HSE03 run on layered CrLiO2 in #166, uniaxially strained by +1.6% along [0001] (remark: not the ground state) finished: computed band gap = 3.81 eV
LDA run on B2 AlFe, strained +4.5% in shear between [001] and [110] finished: computed band gap = 0.00 eV; vs lab value: unstrained AlFe (Pm-3m): band gap = 0 eV (metallic, no gap)